C4H8ClNO2S (P21/c): calculated and measured properties

Volume. Calculations give 10.22 Å³/atom with r2SCAN+rVV10. Experiment gives 10.75 Å³/atom (173 K, diffraction).